intermetallic LaRuSn in C2/m, (001)-oriented surface, 19.9 Å thin film by r2SCAN+SOC -> WF 2.8 eV
intermetallic MgIn2 in C2/c by PBEsol -> cell volume per atom 24 Å3/atom
Rb2TeO2F4 in C2/m, (110) surface, 5.2 Å film by HISS -> calculated Eg (direct) 6.266 eV
Pb2CdSeTe2 in Imm2, (010) surface, 9.3 Å film by r2SCAN -> IP 4.6 eV
MoWS2Se2 in P2/m by LDA (VWN) -> calculated band-gap energy 0.9 eV [experimental value: MoWS2Se2 (alloy, P63/mmc): optical gap = 1.74 eV (nanostructure, UV-Vis absorbance)]
NbCrTe5 (niobium chromium telluride) in P21/m, (010)-oriented surface, 9.6 Å thin film by HSE06 (remark: doubtful: it includes the strain energy of another functional's geometry) -> surface energy per unit area 0.6 J/m²
intermetallic Co3Cu2 in R-3m, (10-11)-oriented surface, 4.3 Å thin film by PBEsol -> surface energy per unit area 2.5 J/m²
YScNb2Ge2 (yttrium scandium niobium germanide) in P4mm, point defect H_i^×, 24-atom simulation cell, with respect to the elemental phases by PET-OMAD-S (machine-learned potential) -> E_form -0.8 eV